Sc₃Ga₂Al₂N₇ (scandium gallium aluminum nitride) in R3̄m by r2SCAN meta-GGA -> lowest optical phonon at the zone centre (negative if imaginary) 83.72 cm⁻¹
Mo-Rh-Ni compound Mo₂RhNi in Pmmm by PET-OMat-S (machine-learned potential) -> bulk modulus 244 GPa
Na2PbI4 in Cmmm by TASK (remark: doubtful) -> hole mass (harmonic mean over directions) 1.165 m_e
GeSi₅N₈ in F4̄3m, at a pressure of 2 GPa by r2SCAN meta-GGA -> lattice constant a 7.793 Å, density 4.563 g/cm³, mean distance to the nearest neighbour 1.828 Å, shortest distance from Ge to its first shell of neighbours 1.841 Å, longest distance from Ge to its first shell of neighbours 1.841 Å, change in volume -0.641 %
Sn2GeSi in R3m by DFT-LDA -> energy of formation 0.1 eV/atom
Zr4GeSi in I422 by SCAN+rVV10 -> density of states within about 0.2 eV of the Fermi level 0.458 states/eV per atom
CuSiO₃ in Pmma, biaxially strained by -1% in the (001) plane by PBEsol+DMFT (remark: not the ground state) -> largest lasting moment of a d shell in the paramagnet 0.854 μB, largest instantaneous moment of a d shell 0.935 μB
Ca2AuO2I in R-3m by DFT (PBEsol) -> elastic Debye temperature 242.1 K
ZrNiCuSi₂ (zirconium nickel copper silicide) in I4̄m2 by DFT-LDA (remark: without LO-TO splitting) -> top optical phonon 522 cm-1
InGaAsBi in P3m1 by WC (remark: without LO-TO splitting) -> top optical phonon 237 cm-1
MgSnCl₆ (magnesium tin chloride) in R3̄ by r2SCAN meta-GGA -> static permittivity 9
CaIn₂Te₄ (calcium indium telluride) in Cccm by TASK -> mean electron mass 0.32 m_e
In₅P₃Sb₂ in R3m by r2SCAN meta-GGA -> lowest optical phonon at the zone centre (negative if imaginary) 27.92 cm⁻¹, mean lattice thermal conductivity at 300 K 11.87 W/(m K), lattice thermal conductivity across the c axis at 300 K 13.39 W/(m K), mean lattice thermal conductivity at 300 K with a single isotope of each element 11.92 W/(m K)
AuBS₂ in P2₁, in the AgBS₂ lattice by GW (G0W0@HSE06) -> calculated band gap 1.8 eV
Rb₂HfIBr₅ in I4mm, +2.25% shear deformation between [110] and [001] by r2SCAN meta-GGA -> calculated smallest direct gap 3.102 eV
MgZn₂P₂ (magnesium zinc phosphide) in P3̄m1 by DFT (PBEsol) -> volume 17 Å³/atom
Ag₂CaSiSSe₃ in Cm by PET-OMat-S (machine-learned potential) -> bulk modulus 41 GPa
hexagonal Ga₂S₃ in P6₁, biaxially strained by -2% in the (0001) plane by r2SCAN meta-GGA -> static permittivity 9; vs expt.: unstrained Ga2S3 (γ, F-43m): static permittivity 7.5 (298 K, infrared reflectivity)
Ba-Ca-Sn-Bi compound BaCa₃Sn₂Bi₂ in Fmmm by r2SCAN meta-GGA (remark: doubtful: the cell and its end members may not have kept one structure) -> energy of mixing from Ca2SnBi and Ba2SnBi in the P4/mmm structure 53.86 meV/atom
chalcopyrite CuInS₂ by WC -> calculated band gap 0.0 eV; vs expt.: band gap 1.55 eV (chalcopyrite, single crystal, optical absorption)
InAl₃Ga₂N₆ (indium aluminum gallium nitride) in Cm by PET-OMAD-S+D3(BJ) (machine-learned potential) -> volume 11 Å³/atom
Zn-In-Al compound ZnInAl₃ in Cm by r2SCAN meta-GGA -> elastic Debye temperature 170.1 K
W₂SiC in Imm2 by r2SCAN meta-GGA -> lattice constant a 2.980 Å, lattice constant b 6.539 Å, lattice constant c 5.244 Å, density 13.25 g/cm³, mean distance to the nearest neighbour 2.275 Å
Hg-Cu compound Hg₃Cu in Pm3̄m by r2SCAN meta-GGA -> lattice constant a 4.307 Å, density 13.83 g/cm³, mean distance to the nearest neighbour 3.046 Å, mean distance from Hg to its 12 nearest neighbours 3.046 Å
Cu₄TiTe₄ (copper titanium telluride) in I4̄2m, at a pressure of 4 GPa by DFT (PBEsol) (remark: doubtful) -> mean electronic relative permittivity 14.38, long-wavelength refractive index (mean over directions) 3.792
RbAg₃Te₂ (rubidium silver telluride) in P3̄m1 by DFT (PBEsol) -> hole mass (harmonic mean over directions) 0.454 m_e, shear modulus (Hill average) 7.94 GPa, Young's modulus (Hill average) 19.83 GPa, elastic constant C11 32.40 GPa, elastic constant C12 10.18 GPa
L10 NiFe in P4/mmm, under uniaxial strain of +1.5% in the [100] direction by TPSS -> net moment 1.6 μB/atom; vs expt.: unstrained Fe0.5Ni0.5 (alloy, Fm-3m): saturation moment per atom 1.69 μB (experimental value quoted from Swartzendruber et al.)
Al₃PAs₂ in I4̄m2, biaxially strained by +0.8% in the (110) plane by HSE06 hybrid DFT -> volume 22 Å³/atom
Pt-Zn compound Pt₅Zn in Cmmm by r2SCAN meta-GGA -> density 19.28 g/cm³, mean distance to the nearest neighbour 2.732 Å, lattice constant a 3.916 Å, lattice constant b 11.76 Å, lattice constant c 3.895 Å, mean distance from the Zn site to its 12 nearest neighbours 2.749 Å
La-Zn-Pd compound LaZn₄Pd in F4̄3m by DFT-LDA -> volume 16 Å³/atom
Co₃Si (cobalt silicide) in P6₃/mmc, under uniaxial strain of -1.2% in the [0001] direction by HISS (remark: without LO-TO splitting) -> top optical phonon 387 cm-1
NiAs-type PtSn in P63/mmc, +0.8% biaxial strain in the (11-20) plane by HSE06 hybrid DFT (remark: without LO-TO splitting) -> top optical phonon 186 cm-1